Calculated properties

Formula & Symmetry & Method & Remark & Result & expt. \\
\hline
Lu (lutetium) & Fm$\bar{3}$m, cubic & revTPSS & - & mean atomic volume 27.9 Å³/atom & Lu (P63/mmc): volume = 29.69 Å³/atom (diffraction) \\
In$_7$P$_4$As$_3$ & Cm, monoclinic & DFT-PBEsol & doubtful: the gap is so narrow that the bands may be crossed or inverted & computed energy band gap 0.14 eV & - \\